DFT results

Crystal  Space group  Case  Method  Remark  Result  lab value
W3O8  #55  -  r²SCAN+U  -  mean on site force constant (W) 569 N/m; mean on site force constant (O) 236 N/m  -
strontium copper tellurate  #87  -  r2SCAN  without LO-TO splitting  top optical phonon 712 cm⁻¹  highest zone-centre phonon = 750.6 cm⁻¹ (polycrystal, 295 K, Raman)
Zn(IO3)(OH)  #9  -  r²SCAN and r²SCAN+rVV10  signs depend on the cell's orientation  Pockels coefficient (r11) 1.72 pm/V; Pockels coefficient (r62) 1.39 pm/V; Pockels coefficient (r51) 1.32 pm/V; Pockels coefficient (r53) -0.45 pm/V  -
ScInSe3  #36  free carriers (electrons)  HSE06 + SOC  -  Seebeck coefficient at 900 K (doping 1e+18 per cm³) -642 μV/K; Seebeck coefficient at 900 K (doping 1e+19 per cm³) -446 μV/K; Seebeck coefficient at 900 K (doping 1e+20 per cm³) -248 μV/K; Seebeck coefficient at 900 K (doping 1e+21 per cm³) -74 μV/K  -